Simulation summary

Within vdW-DF-cx, the (11-20) surface of RuCoNi (P3m1) (5.1 Å film) is found to have a calculated band-gap energy of 0.00 eV.
Sr₂CaAsBr₃ (P4/mmm) was studied in DFT-PBEsol, where its formation enthalpy equals -1.91 eV per atom.
A sheet of InGaSe2 (R3m) (3 layers) was studied in DFT-HSE06, where its calculated band-gap energy equals 1.50 eV.
Within DFT-PBE, HfTi2TaSi8 (Pm) is found to have a density of states N(E) averaged over approximately EF ± 0.4 eV of 0.356 states/eV per atom.
Within DFT-PBE, Ta₂VC₃ (I4/mmm) is found to have a second-order elastic constant C33 of 633.5 GPa and a second-order elastic constant C44 of 168.2 GPa.
Within DFT-PBE, the (110) surface of L10 FePt (9.5 Å film) is found to have a work function of 4.87 eV.
C substituting for N (site 6 of 8) in SiGe5N8 (Cc) (1 in 16) was studied in HSE06@PBE (remark: doubtful), where its calculated largest spacing between adjacent energy levels near the Fermi level equals 2.578 eV.
B substituting for C in LiC6 (Cmmm) (1 in 24) was studied in DFT-r2SCAN (remark: doubtful: it includes the strain energy of another functional's geometry), where its ΔE_sub equals -0.90 eV.
Within HSE06@PBE, a two-dimensional crystal of HfSn₃Se₂S₆ is found to have a calculated band-gap energy of 1.38 eV.
Within PBE0@PBE, the (11-20) surface of LaYO₃ (P3m1) (7.6 Å film) is found to have an EA of 0.76 eV.
The (0001) surface of beta-Ge₃N₄ (6.2 Å film) was studied in DFT-r2SCAN, where its EA equals 4.88 eV.
Within DFT (LDA), Ba incorporated on the K sublattice (Ba_K) in bütschliite K₂CaC₂O₆ (1 in 8) (remark: doubtful) is found to have a net spin magnetisation per cell of 0.232 μB and a maximum atom-resolved spin moment of 0.021 μB.
As substituting for Se in In4TeSeS2 (P3m1) (1 in 4) was studied in MACE-MPA-0 (machine-learned potential) (remark: doubtful: it includes the strain energy of another functional's geometry), where its ΔE_sub equals 1.62 eV.
CsKAgBiI₄Br₂ (I-4m2) was studied in PET-OMAD-S (machine-learned potential), where its formation enthalpy equals -1.03 eV per atom.
The (11-20) surface of MgZn₃O₄ (R3m) (6.4 Å film) was studied in HSEsol, where its calculated band-gap energy equals 3.28 eV. Measurements on Mg0.25Zn0.75O (alloy, wurtzite, P63mc) find a band gap of 3.8 eV (film, 300 K, optical absorption).
Within optB88-vdW, a two-dimensional crystal of TiBr₃ (R-3) (1 layer) is found to have a density of states N(E) averaged over approximately EF ± 0.2 eV of 0.773 states/eV per atom, a spin polarization ratio near the Fermi energy of 100 % and a maximum atom-resolved spin moment of 0.971 μB.